{"formula": "wurtzite AlN with Zn on 6.25% of the cation sites and compensating vacancies on 2.08% of the N sites", "case": "stress-free, one quasi-random Al45Zn3N47 cell", "xc": "LDA", "remark": "not checked against measurements", "a-axis lattice constant [Å]": 3.105, "lattice constant c [Å]": 4.964}
{"formula": "rock salt AlN with Si on 12.5% of the cation sites and compensating vacancies on 4.17% of the cation sites", "case": "stress-free, one quasi-random Al40Si6N48 cell", "xc": "PBEsol", "remark": "not checked against measurements", "a-axis lattice constant [Å]": 4.024}
{"formula": "polar orthorhombic (Pca21) ZrO2 with In on 12.5% of the cation sites and Nb on 12.5% of the cation sites", "case": "stress-free, one quasi-random Zr24In4Nb4O64 cell", "xc": "LDA", "remark": "not checked against measurements", "a-axis lattice constant [Å]": 5.212, "unit-cell edge b [Å]": 4.999, "lattice constant c [Å]": 5.028}
{"formula": "rock salt ZnO with Li on 4.17% of the cation sites and Ga on 4.17% of the cation sites", "case": "stress-free, one quasi-random Zn44Li2Ga2O48 cell", "xc": "r2SCAN+rVV10", "remark": "not checked against measurements", "a-axis lattice constant [Å]": 4.246}
{"formula": "wurtzite-structure Al0.75Sc0.25N with 6.25% cation-site occupancy by hafnium and 2.08% charge-compensating metal-site vacancies", "case": "(0001) film at +1% biaxial strain, one quasi-random Al32Sc12Hf3N48 cell", "xc": "r2SCAN+rVV10", "remark": "not checked against measurements", "a-axis lattice constant [Å]": 3.306, "lattice constant c [Å]": 4.866}
{"formula": "alloy Au0.917Ni0.083 with atoms randomly distributed on an fcc lattice", "xc": "r2SCAN", "lattice parameter (a) [Å]": 4.081, "average bond length between gold atoms [Å]": 2.899, "⟨r_Au-Ni⟩, mean bond length [Å]": 2.821, "average bond length between nickel atoms [Å]": 2.882}
{"formula": "vacancy-compensated 12.5 cation% Y-doped HfO2 in the polar Pca21 structure (3.12% of O sites vacant, dopants grouped on neighbouring cation sites)", "case": "stress-free, Hf28Y4O62 cell", "xc": "PBEsol", "remark": "not checked against measurements", "a-axis lattice constant [Å]": 5.227, "unit-cell edge b [Å]": 5.063, "lattice constant c [Å]": 5.101}
{"formula": "zinc blende Ga0.75Sc0.25N with B on 8.33% of the cation sites", "case": "stress-free, one quasi-random Ga32Sc12B4N48 cell", "xc": "PBEsol", "remark": "not checked against measurements", "a-axis lattice constant [Å]": 4.531}
{"formula": "w-Al0.83Sc0.17N:Gd with Gd at 16.7% of cation sites", "case": "stress-free, one quasi-random Al32Sc8Gd8N48 cell", "xc": "LDA", "remark": "not checked against measurements", "a-axis lattice constant [Å]": 3.289, "lattice constant c [Å]": 5.049}
{"formula": "LuAu2", "sg": "I4/mmm", "xc": "RPBE", "cell parameter a [Å]": 3.724, "lattice parameter c [Å]": 9.070, "expt.": "a = 3.623, c = 8.875 Å (MoSi2 type)"}
{"formula": "rutile phase of TiO2", "case": "(111) film at 0% biaxial strain, space group I212121, the ideal rutile cell's axes a ≤ b", "xc": "PBEsol", "remark": "not checked against measurements; its symmetry isn't settled", "a-axis lattice constant [Å]": 4.593, "cell parameter along the b axis [Å]": 4.593, "lattice parameter c [Å]": 2.939, "cell volume per formula unit [Å³]": 31.00}
{"formula": "La-doped rocksalt Al0.67Sc0.33N with 4.17% of the cation sites substituted", "case": "stress-free, one quasi-random Al30Sc16La2N48 cell", "xc": "r2SCAN+rVV10", "remark": "not checked against measurements", "a-axis lattice constant [Å]": 4.287}
{"formula": "LaRhAs", "sg": "I41md", "xc": "r2SCAN", "cell parameter a [Å]": 4.203, "lattice parameter c [Å]": 14.967, "expt.": "a = 4.187, c = 14.95 Å (diffraction)"}
{"formula": "D023-ZrGa3", "sg": "I4/mmm", "xc": "r2SCAN", "cell parameter a [Å]": 3.954, "lattice parameter c [Å]": 17.454, "expt.": "a = 3.96, c = 17.439 Å (D023)"}
{"formula": "Pca2₁ ZrO2 with 6.25% Sc on cation sites, compensated by vacancies on 1.56% of O sites", "case": "(001) film at -2% biaxial strain, one quasi-random Zr30Sc2O63 cell", "xc": "LDA", "remark": "not checked against measurements", "a-axis lattice constant [Å]": 5.097, "unit-cell edge b [Å]": 4.915, "lattice constant c [Å]": 5.115}
{"formula": "layered hexagonal (held flat) AlN with Er on 4.17% of the cation sites", "case": "stress-free, one quasi-random Al46Er2N48 cell", "xc": "r2SCAN+rVV10", "remark": "not checked against measurements", "a-axis lattice constant [Å]": 3.318, "lattice constant c [Å]": 4.186}
{"formula": "(Zn, Hf)-codoped w-AlN with Zn on 16.7% and Hf on 16.7% of cation sites", "case": "(0001) film at -1% biaxial strain, one quasi-random Al32Zn8Hf8N48 cell", "xc": "LDA", "remark": "not checked against measurements", "a-axis lattice constant [Å]": 3.161, "lattice constant c [Å]": 5.058}
{"formula": "zinc blende GaN with B on 25% of the cation sites", "case": "stress-free, one quasi-random Ga36B12N48 cell", "xc": "LDA", "remark": "not checked against measurements", "a-axis lattice constant [Å]": 4.240}
{"formula": "w-Al0.83Sc0.17N:Y with Y at 2.08% of cation sites", "case": "stress-free, one quasi-random Al39Sc8YN48 cell", "xc": "r2SCAN", "remark": "not checked against measurements", "a-axis lattice constant [Å]": 3.196, "lattice constant c [Å]": 5.032}
{"formula": "wurtzite AlN with 41.7% Sc on the cation sublattice, the Sc atoms occupying only every other basal plane", "case": "stress-free, Al28Sc20N48 cell", "xc": "LDA", "a-axis lattice constant [Å]": 3.268, "lattice constant c [Å]": 5.023}
{"formula": "w-AlN:Sc with Sc at 8.33% of cation sites", "case": "(0001) film at -3% biaxial strain, one quasi-random Al44Sc4N48 cell", "xc": "LDA", "remark": "not checked against measurements", "a-axis lattice constant [Å]": 3.032, "lattice constant c [Å]": 5.059}
{"formula": "perovskite BaTiO3:Al,Ta (1 Al_Ti + 1 Ta_Ti per 8 f.u.)", "case": "lowest arrangement found, stress-free, space group Cm, pseudocubic axes a ≤ b ≤ c", "xc": "PBEsol", "remark": "not checked against measurements", "a-axis lattice constant [Å]": 3.982, "cell parameter along the b axis [Å]": 3.982, "lattice parameter c [Å]": 3.990, "cell volume per formula unit [Å³]": 63.25, "⟨B–X–B⟩ angle (B = octahedral cation, X = bridging anion) [°]": 175.2, "largest deviation of α, β or γ from 90° [°]": 0.1}
{"formula": "rock salt Zn0.67Mg0.33O with Ti on 2.08% of the cation sites and compensating vacancies on 2.08% of the cation sites", "case": "stress-free, one quasi-random Zn30Mg16TiO48 cell", "xc": "r2SCAN", "remark": "not checked against measurements", "a-axis lattice constant [Å]": 4.246}
{"formula": "Al-doped rutile TiO2 with 2 Al replacing Ti and 1 O vacancy per 8 formula units", "case": "lowest arrangement found, (101) film strained 50% of the way to the lattice of RuO2, space group P1, the ideal rutile cell's axes", "xc": "LDA", "remark": "not checked against measurements", "a-axis lattice constant [Å]": 4.520, "cell parameter along the b axis [Å]": 4.468, "lattice parameter c [Å]": 2.931, "cell volume per formula unit [Å³]": 29.58, "largest deviation of α, β or γ from 90° [°]": 1.7}
{"formula": "Pca2₁ HfO2 with 12.5% Gd on cation sites, compensated by vacancies on 3.12% of O sites", "case": "(001) film at +2% biaxial strain, one quasi-random Hf28Gd4O62 cell", "xc": "LDA", "remark": "not checked against measurements", "a-axis lattice constant [Å]": 5.302, "unit-cell edge b [Å]": 5.124, "lattice constant c [Å]": 5.005}
{"formula": "Mg-substituted polar orthorhombic Hf0.5Zr0.5O2 with Mg on 3.12% of cation sites, having compensating vacancies on 1.56% and uncompensated vacancies on 3.12% of its O sites", "case": "stress-free, one quasi-random Zr16Hf15MgO61 cell", "xc": "r2SCAN", "remark": "not checked against measurements", "a-axis lattice constant [Å]": 5.238, "unit-cell edge b [Å]": 5.048, "lattice constant c [Å]": 5.078}
{"formula": "TiIrGe", "sg": "Pnma", "case": "axes b < a < c", "xc": "r2SCAN", "cell parameter a [Å]": 6.292, "unit-cell edge length b [Å]": 3.944, "lattice parameter c [Å]": 7.364, "expt.": "a = 6.267, b = 3.944, c = 7.362 Å (polycrystal, 295 K, powder XRD, on the paper's own axes)"}
{"formula": "layered hexagonal (held flat) Al0.75Sc0.25N with La on 4.17% of the cation sites", "case": "stress-free, one quasi-random Al34Sc12La2N48 cell", "xc": "LDA", "remark": "not checked against measurements", "a-axis lattice constant [Å]": 3.423, "lattice constant c [Å]": 4.267}
{"formula": "YHg", "sg": "Pm-3m", "xc": "r2SCAN", "cell parameter a [Å]": 3.705, "expt.": "a = 3.677 Å (CsCl type)"}
{"formula": "titanium-doped ZrO2 in the polar Pca2_1 phase, Ti on 12.5% of cation sites", "case": "(001) film at +2% biaxial strain, one quasi-random Zr28Ti4O64 cell", "xc": "r2SCAN+rVV10", "remark": "not checked against measurements; the polar phase is strongly distorted", "a-axis lattice constant [Å]": 5.365, "unit-cell edge b [Å]": 5.117, "lattice constant c [Å]": 5.019}
{"formula": "w-GaN:In with In at 8.33% of cation sites", "case": "(0001) film at +3% biaxial strain, one quasi-random Ga44In4N48 cell", "xc": "PBEsol", "remark": "not checked against measurements", "a-axis lattice constant [Å]": 3.308, "lattice constant c [Å]": 5.148}
{"formula": "wurtzite AlN with Zn on 16.7% of the cation sites and Si on 16.7% of the cation sites", "case": "(0001) film at 0% biaxial strain, one quasi-random Al32Zn8Si8N48 cell", "xc": "PBEsol", "remark": "not checked against measurements", "a-axis lattice constant [Å]": 3.105, "lattice constant c [Å]": 5.007}